{"formula": "KCuO", "sg": "Cmcm", "xc": "DFT-r2SCAN", "atomic volume [Å3/atom]": 21.2, "experiment": "KCuO (I-4m2): volume = 19.82 Å³/atom (diffraction)"}
{"formula": "La3Rh2", "sg": "R-3, #148", "xc": "DFT-r2SCAN", "atomic volume [Å3/atom]": 26.5}
{"formula": "gamma-In2Se3", "xc": "r²SCAN+rVV10", "atomic volume [Å3/atom]": 28.9, "experiment": "volume = 28.22 Å³/atom (diffraction)"}
{"formula": "RbOH", "sg": "Amm2, #38", "xc": "DFT-r2SCAN", "atomic volume [Å3/atom]": 16.3}